DFT results

[r²SCAN] monoclinic ZrNbVGe6 (P2): density of states within about 0.4 eV of the Fermi level = 0.333 states/eV per atom, energy of mixing from Zr2VGe6 and Nb2VGe6 in the C222 structure = -3.837 meV/atom
[HSEsol] rhombohedral Sc8ZrN6 (R-3): density of states within about 0.4 eV of the Fermi level = 0.270 states/eV per atom
[LDA] RuAl6 (Cmcm), Co substituting for Ru, 1 in 4: density of states within about 0.4 eV of the Fermi level = 0.319 states/eV per atom
[PBEsol] MgCu4Zn3 (P4/mmm), neutral Zn vacancy (site 2 of 3), 32-atom cell: density of states within about 0.4 eV of the Fermi level = 0.268 states/eV per atom
[OFR2] tetragonal Co2B (I4/mcm): density of states within about 0.4 eV of the Fermi level = 0.897 states/eV per atom, spin polarisation near the Fermi level = -51.94 %, largest spin moment on one atom = 1.169 μB; vs lab value: ordered moment 0.81 μB (single crystal, for Co, magnetometry)
[vdW-DF3-opt1] trigonal RuNiCu8Al2 (P3m1): density of states within about 0.4 eV of the Fermi level = 0.540 states/eV per atom
[HSE06] In4N2PAs (R3m), O substituting for N (site 2 of 2), 1 in 8: density of states within about 0.4 eV of the Fermi level = 0.078 states/eV per atom
[MS-PBEl] monoclinic Pt2SnSb3 (Pm), lead substituting for antimony (site 3 of 3), 16.7% Pb doping: density of states within about 0.4 eV of the Fermi level = 0.308 states/eV per atom
[rVV10] orthorhombic ScSe5 (Cmcm), tellurium substituting for selenium (3-fold site), 1 of 30 replaced (remark: doubtful): density of states within about 0.4 eV of the Fermi level = 0.420 states/eV per atom
[HISS] β-Hf: density of states within about 0.4 eV of the Fermi level = 1.565 states/eV per atom
[r²SCAN] monoclinic MoNbAs3 (C2/m), neutral antisite molybdenum on the niobium sublattice, 30-atom simulation cell: density of states within about 0.4 eV of the Fermi level = 0.455 states/eV per atom
[r²SCAN+D3(BJ)-ATM] rhombohedral Ag2Cu3Al2 (R3m): density of states within about 0.4 eV of the Fermi level = 0.293 states/eV per atom
[SOGGA11] orthorhombic SrCa2Ir (Cmcm): density of states within about 0.4 eV of the Fermi level = 0.536 states/eV per atom
[HSE06] Pd5CuSn2 (Pbam), neutral Pd vacancy (site 2 of 3), 32-atom cell: density of states within about 0.4 eV of the Fermi level = 0.290 states/eV per atom
[LDA] AuBe5-type UPt5, gold substituting for platinum (6-fold site), 20% Au doping: density of states within about 0.4 eV of the Fermi level = 1.568 states/eV per atom, spin polarisation near the Fermi level = 60.57 %, net spin moment of the cell = 1.131 μB, largest spin moment on one atom = 1.190 μB
[r²SCAN+SOC] Y2IrRh (P4/mmm), neutral Y-on-Ir antisite, 32-atom cell: density of states within about 0.4 eV of the Fermi level = 0.447 states/eV per atom